monoclinic ordered PbZr0.625Ti0.375O3 (#6) by HSE06 -> V/N 14 Å³/atom
orthorhombic ZrSi (#63) by r2SCAN -> V/N 19 Å³/atom; vs experiment: ZrSi (Pnma): volume = 17.41 Å³/atom (diffraction)
LaC2 (I4/mcm) by r2SCAN -> V/N 16 Å³/atom; vs experiment: LaC2 (I4/mmm): volume = 16.95 Å³/atom (diffraction)
orthorhombic BiTcMo8 (#63), without spin polarization by r2SCAN+rVV10 -> V/N 17 Å³/atom
triclinic WPF5 (#2) by r2SCAN -> V/N 17 Å³/atom
trigonal Tl31GaP16O56 (#143), without spin polarization by r2SCAN -> V/N 17 Å³/atom
PtAu2 (Cmcm) by r2SCAN+rVV10 -> V/N 17 Å³/atom
rhombohedral Mo3S3Br (#148) by r2SCAN -> V/N 20 Å³/atom; vs experiment: volume = 19.46 Å³/atom (diffraction)
monoclinic Mo3SbSe5 (#8) by r2SCAN+rVV10 -> V/N 21 Å³/atom
orthorhombic Al3Be2As3Te2 (#44) by PBEsol -> V/N 23 Å³/atom
trigonal HgSi7P16O56 (#147) by r2SCAN -> V/N 12 Å³/atom
monoclinic Hf2CaN3 (#12) by r2SCAN+rVV10 -> V/N 12 Å³/atom
tetragonal Hg2AgZr5 (#132) by PBEsol -> V/N 20 Å³/atom
HgAl4 (P-3) by r2SCAN -> V/N 18 Å³/atom
WSi2O7 (P42212) by r2SCAN -> V/N 15 Å³/atom
rock-salt ScSe (Fm-3m) by r2SCAN -> V/N 20 Å³/atom; vs experiment: volume = 20.09 Å³/atom (diffraction)